First-principles data

Q: What does HSEsol give for SrCuF4 in I4/mcm, no. 140?
A: The mean atomic volume is 13.8 Å³ per atom.
Measurements on it find a volume of 14.16 Å³/atom (diffraction).

Q: What does DFT-r2SCAN give for In2Ga2BSb5 in I-4m2, no. 119?
A: The mean atomic volume is 28.9 Å³ per atom.